rubidium hexafluoridobromate(V) (R-3, rhombohedral) was studied in vdW-DF-C09 (remark: without LO-TO splitting), where its top zone-centre optical mode equals 522 cm⁻¹. As measured, it has a highest zone-centre phonon of 564 cm⁻¹ (powder, Raman spectroscopy at room temperature).